When rock-salt TaC (space group Fm-3m) is calculated with HISS, the volume is 10.9 Å³ per atom. Experimentally, it has a volume of 11.04 Å³/atom (diffraction).
When BaRhCoP2 (space group I-4m2, tetragonal) (on the lattice of BaRhCoAs2) is calculated with PET-OMat-S (machine-learned potential) (remark: without LO-TO splitting), the highest zone-center phonon is 350 cm⁻¹.
We ran r²SCAN+rVV10 on Tl3OCl (space group C2/m) (remark: without LO-TO splitting) and found that its highest zone-center phonon is 286 cm⁻¹.
When Cu2CdSiSTe2Se (space group Cm, monoclinic) (+2.4% shear strain between [100] and [010]) is calculated with PBEsol, the lowest optical phonon at the zone centre (negative if imaginary) is 39.93 cm⁻¹.
We ran r²SCAN+SOC on AgIn2S3I (space group Cm, monoclinic) (remark: doubtful) and found that its hole mass (harmonic mean over directions) is 1.319 m_e.
We ran WC on Pt2Zn5Au (space group I4/mmm, tetragonal) (remark: doubtful: it includes the strain energy of another functional's geometry) and found that its energy of mixing from PtAu3 and PtZn3 in the P4/mmm structure is -150.7 meV/atom.
When Ga3NPSb (space group P3m1, trigonal) (at 6 GPa) is calculated with HSE06 (remark: doubtful), the density of states within about 0.2 eV of the Fermi level is 0.078 states/eV per atom.
We ran AM05 on Sc3SiC (space group Pm-3m, cubic) and found that its volume is 16.8 Å³ per atom.
When LuScB2O6 (space group R-3, rhombohedral) (+0.5% uniaxial strain along [0001]) is calculated with PET-OMat-S (machine-learned potential), the volume is 10.8 Å³ per atom.
When Mg3Y3ZnSi2 (space group P-62m) is calculated with HSE06 (remark: doubtful: it includes the strain energy of another functional's geometry), the formation energy is -0.58 eV per atom.
We ran mBJ on scheelite-type lutetium orthovanadate and found that its computed band gap is 3.50 eV. In the lab, LuVO4 (I41/amd) shows a band gap of 3.8 eV (single crystal).
We ran B3PW91 on Mg2TiO4 (magnesium orthotitanate) (space group Imma, orthorhombic) and found that its computed smallest direct gap is 5.481 eV.